AgNiBr6 (space group C2/m, no. 12), fixed PdAgBr6 cell | rev-vdW-DF2 | calculated energy gap 0.00 eV
U2Cu2In (space group P4/mbm) | DFT-PBEsol (remark: not the ground state) | magnetic moment per atom 1.12 μB per atom
Ta6InBi (space group Pm-3) | DFT-r2SCAN | ρ 15.43 g/cm³ | mean nearest-neighbor separation 2.736 Å | unit-cell parameter a 5.333 Å | average Ta-site bond length (14 nearest neighbors) 3.099 Å
CuTePSe (space group R3m, no. 160) | DFT-HSE06 | ρ 5.146 g/cm³ | mean nearest-neighbor separation 2.451 Å | unit-cell parameter a 4.344 Å | length of lattice vector c 17.84 Å | average P-site bond length (4 nearest neighbors) 2.518 Å
Sn2GeZnS4 (space group Pm) | rVV10 | lowest zone-center optical phonon frequency (negative if imaginary) 39.99 cm^-1
BiSnAu (space group F-43m, no. 216) | r2SCAN+rVV10 | density of electronic states g(E) within roughly 0.2 eV on either side of the Fermi level 0.356 states/eV per atom | mean magnitude of the group velocity on the Fermi surface 7.052 10⁵ m/s | total-energy difference E − E_I4mm -67.93 meV/atom
AuAgPt3 (space group Cm, no. 8), chemically ordered, R3m | DFT (LDA) (remark: doubtful: it includes the strain energy of another functional's geometry) | E − E(Cm ordering) 11.65 meV/atom
TaIrP (space group Pnma) | DFT-r2SCAN | calculated energy gap 0.00 eV
Rh2UGe2 (space group I4/mmm, no. 139) | DFT (LDA) | magnetic moment per atom 0.00 μB per atom
W2Ta3CN4 (space group P3m1, no. 156), fixed Ta3Zr2CN4 cell | DFT-r2SCAN | single-crystal elastic constant C33 679.5 GPa | single-crystal elastic constant C44 160.9 GPa | Poisson's ratio (Hill) 0.204 | longitudinal sound speed in the polycrystalline material 6.017 km/s | vt (polycrystal) 3.669 km/s | Debye temperature (elastic) 534.7 K
Pt6CrV (space group P4/mmm, no. 123), (001) plane strained biaxially by +1.5%, remaining dimensions unchanged | MACE-MPA-0 (machine-learned potential) | strain-induced change in total energy 11.12 meV/atom | average in-plane normal stress (+ tensile, − compressive) 7.520 GPa
Mo7Al (space group Fm-3m) | EAM (force field) | longitudinal sound speed in the polycrystalline material 4.680 km/s | vt (polycrystal) 2.274 km/s | Debye temperature (elastic) 293.5 K
Ca2TeF2 (space group P-3m1), -1% biaxial strain in the (11-20) plane | AM05 (remark: doubtful) | directional harmonic mean hole mass ⟨1/mh*⟩⁻¹ 0.614 m_e
Al4PAs3 (space group Amm2, no. 38), fixed Ga4PAs3 cell | DFT-HSE06 | calculated energy gap 2.06 eV
PdCo7 (space group P-6m2, no. 187) | TM | magnetic moment per atom 1.50 μB per atom
AuBGeS4 (space group I-4, no. 82) | DFT-PBEsol | E_form -0.26 eV atom⁻¹
AgAl7 (space group Fm-3m) | vdW-DF | density of electronic states g(E) within roughly 0.2 eV on either side of the Fermi level 0.325 states/eV per atom
antiferroelectric ZrPbO3, (001) plane strained biaxially by +3%, remaining dimensions unchanged | r2SCAN+rVV10 | electron effective mass 0.37 m_e
delafossite InCuO2 (space group R-3m, no. 166) | r2SCAN+rVV10 | electron effective mass 0.51 m_e
Ag2CdSnS4 (space group Ama2) | PBE0 | calculated Eg (direct) 1.774 eV
Cd2Zn2Se3Te (space group C2) | MN15-L | electron effective mass 0.12 m_e
CuTi4Te8 (space group F-43m, no. 216) | DFT-r2SCAN | Poisson's ratio (Hill) 0.306 | longitudinal sound speed in the polycrystalline material 3.551 km/s | vt (polycrystal) 1.877 km/s | Debye temperature (elastic) 207.7 K
CuCoRhNb (space group F-43m, no. 216) | DFT-PBEsol | density of electronic states g(E) within roughly 0.2 eV on either side of the Fermi level 0.326 states/eV per atom | mean magnitude of the group velocity on the Fermi surface 3.968 10⁵ m/s | modulus of rigidity (Hill average) 38.04 GPa | Hill Young's modulus EH 108.3 GPa | single-crystal elastic constant C11 238.5 GPa | single-crystal elastic constant C12 233.7 GPa
VInBaF6 (space group P312, no. 149) | SevenNet-l3i5 (machine-learned potential) | atomic volume 21.6 Å³ per atom
Ge5S4Se6 (space group C2/m, no. 12) | HSE06+D3(BJ) | calculated Eg (direct) 0.648 eV
SnAg8 (space group I4/mmm, no. 139) | DFT-PBEsol (remark: doubtful) | density of electronic states g(E) within roughly 0.2 eV on either side of the Fermi level 0.234 states/eV per atom
CsCl-type AlRu | DFT (LDA) | calculated energy gap 0.00 eV; vs measured: band gap = 0 eV (metallic, no gap)
ZrHf3O2Te2 (space group P3m1, no. 156) | DFT-r2SCAN | ρ 10.74 g/cm³ | mean nearest-neighbor separation 2.477 Å | unit-cell parameter a 3.553 Å | length of lattice vector c 12.92 Å | average O-site bond length (6 nearest neighbors) 2.325 Å
W3Ti2Ta3 (space group Immm, no. 71) | PET-OMat-S (machine-learned potential) | modulus of rigidity (Hill average) 48.46 GPa | Hill Young's modulus EH 134.0 GPa | Poisson's ratio (Hill) 0.383 | longitudinal sound speed in the polycrystalline material 4.196 km/s | vt (polycrystal) 1.829 km/s | Debye temperature (elastic) 238.9 K
Ga2Se3 (space group Pnma), on the lattice of Sb2Se3 | mBEEF | calculated Eg (direct) 1.233 eV; vs measured: unstrained Ga2Se3 (α, sphalerite, F-43m): smallest direct gap = 2.1 eV
cassiterite (SnO2), (100) in-plane biaxial strain of -1.5% | WC | strain-induced change in total energy 3.550 meV/atom | average in-plane normal stress (+ tensile, − compressive) -2.985 GPa
Ni4Pt2FeMn (space group Pmm2, no. 25) | DFT-PBEsol | calculated energy gap 0.00 eV